monoclinic AlVTe4 (space group P2/m), ultrathin sheet, thickness 1 layer by LDA -> E_vac − EF 5.1 eV
hexagonal WMoN2 (space group P6_3/mmc), (11-20) facet, t_film = 4.3 Å by PBE -> E_vac − EF 4.2 eV
tetragonal tetrapalladium sulfide (space group P-42_1c), (100) facet, t_film = 7.7 Å by PBEsol -> E_vac − EF 4.9 eV
C, B substituting for C in a sheet, 5.56% B by PBE -> E_vac − EF 5.4 eV
NaCl-type tin monoselenide, (110) facet, t_film = 10.5 Å by HSE03 -> E_vac − EF 4.2 eV; vs measured: SnSe (Pnma): work function = 3.9 eV
tetragonal LaAl4 (space group I4/mmm), (100) facet, t_film = 6.5 Å by PBE -> E_vac − EF 3.9 eV
WMoSi4 (space group C2/m), (100) surface, 4.1 Å film by RPBE -> E_vac − EF 4.5 eV
MoN (space group P63/mmc), (10-10) surface, 9.8 Å film by PBEsol -> E_vac − EF 4.9 eV; vs measured: MoN (phase not stated): work function = 5.33 eV (capacitor top electrode material)
cubic nickel monoaluminide (space group P2_13), (001) facet, t_film = 11.6 Å by r2SCAN -> E_vac − EF 4.4 eV; vs measured: NiAl (CsCl structure (B2), Pm-3m): work function = 4.81 eV ((110) face, photoemission low-energy cutoff)
Rh3Te4 (space group C2/m), (001) surface, 11.8 Å film by PBEsol -> E_vac − EF 4.8 eV
orthorhombic Ti3Nb2N5 (space group Immm), (001) facet, t_film = 7.6 Å by PBEsol -> E_vac − EF 3.5 eV
hexagonal HfWN2 (space group P-6m2), (11-20) facet, t_film = 5.8 Å by PBEsol -> E_vac − EF 4.1 eV